tetragonal LaRhPdGa₂ (I4̄m2, #119)
functional: DFT (r2SCAN)
V/N: 19.1 A^3/atom

triclinic V₅W₃O₂₀ (P1̄, #2)
functional: r2SCAN+U
V/N: 12.7 A^3/atom

rhombohedral RbPb₂PuO₆ (R3, #146)
functional: DFT (r2SCAN)
V/N: 18.4 A^3/atom

orthorhombic SrNi₂Al₅ (Immm, #71)
functional: DFT (r2SCAN)
V/N: 17.4 A^3/atom

rhombohedral Li₂ReO₃ (R3̄c, #167)
functional: DFT (r2SCAN)
V/N: 8.8 A^3/atom
measured: Li2ReO3 (R3c): volume 8.79 Å³/atom (diffraction)

tetragonal ZnO (zinc monoxide) (P4₂/mnm, #136)
functional: DFT (r2SCAN)
V/N: 12.3 A^3/atom
measured: ZnO (P63mc): volume 11.90 Å³/atom (298 K, diffraction)

monoclinic Pb₂HgO₂F₂ (C2/m, #12)
functional: DFT (r2SCAN)
V/N: 18.5 A^3/atom

monoclinic Y₄Bi₂AsSe (P2/m, #10)
functional: r2SCAN+rVV10
V/N: 27.4 A^3/atom

orthorhombic Sc₅PdPt₂ (Pbam, #55)
functional: DFT (r2SCAN)
V/N: 19.6 A^3/atom

monoclinic Rb₂BiCo₃F₁₂ (C2/m, #12)
functional: r2SCAN+U
V/N: 15.9 A^3/atom

cubic Ta₆Cu₈Be₁₅ (Fm3̄m, #225)
functional: DFT (r2SCAN)
V/N: 10.7 A^3/atom

monoclinic Sc₆BiSb₂As₃ (C2/m, #12)
functional: DFT (r2SCAN)
V/N: 23.1 A^3/atom

tetragonal Y₅Cu₂Ag (I4/mcm, #140)
functional: DFT (r2SCAN)
V/N: 24.9 A^3/atom

cubic MnNiCuGa (F4̄3m, #216)
functional: DFT (r2SCAN)
V/N: 12.4 A^3/atom

tetragonal AgCoI₄ (I4̄, #82)
functional: r2SCAN+U+rVV10
V/N: 35.2 A^3/atom

orthorhombic Li₂Tl₃Br₅ (Immm, #71)
functional: r2SCAN+rVV10
V/N: 27.8 A^3/atom

trigonal Pd₃P₂Se₆S₂ (P3̄m1, #164)
functional: r2SCAN+rVV10
V/N: 25.0 A^3/atom

tetragonal Ca₃In₁₂Ga (P4/mmm, #123)
functional: DFT (r2SCAN)
V/N: 25.4 A^3/atom

Hf3ZrRh2 (P4/mmm)
functional: DFT (r2SCAN)
V/N: 18.9 A^3/atom

rhombohedral HfZnPN (R3̄m, #166)
functional: DFT (r2SCAN)
V/N: 14.9 A^3/atom

monoclinic Ba₂Pd₆PtSi (C2/m, #12)
functional: DFT (r2SCAN)
V/N: 21.4 A^3/atom

triclinic C₈H₃₆N₄O₁₆P₄ (P1̄, #2)
functional: r2SCAN+rVV10
V/N: 8.3 A^3/atom
measured: volume 8.66 Å³/atom (296 K, diffraction)

orthorhombic Mg₂CuZn₂ (Cmc2₁, #36)
functional: DFT (r2SCAN)
V/N: 16.3 A^3/atom

monoclinic CuAg₂Zn₈ (C2/m, #12)
functional: DFT (r2SCAN)
V/N: 14.2 A^3/atom

orthorhombic Y₂NiSb (Amm2, #38)
functional: DFT (r2SCAN)
V/N: 23.9 A^3/atom

LiV3OF11 (P21)
functional: r2SCAN+U+rVV10
V/N: 11.8 A^3/atom

triclinic Co₃(P₂O₇)₂ (P1̄, #2)
functional: r2SCAN+U
V/N: 12.6 A^3/atom

monoclinic Na₃PdCr₂Se₆ (C2/m, #12)
functional: DFT (r2SCAN)
V/N: 20.9 A^3/atom

rhombohedral Li₄CeSm₃S₈ (R3̄m, #166)
functional: DFT (r2SCAN)
V/N: 21.7 A^3/atom

orthorhombic CsSr₂PuO₅ (Immm, #71)
functional: DFT (r2SCAN)
V/N: 18.2 A^3/atom

trigonal BaAg₂(CO₃)₂ (P3̄, #147)
functional: r2SCAN+rVV10
V/N: 15.0 A^3/atom

monoclinic Rb₆Te₂O₉ (C2/c, #15)
functional: DFT (r2SCAN)
V/N: 20.8 A^3/atom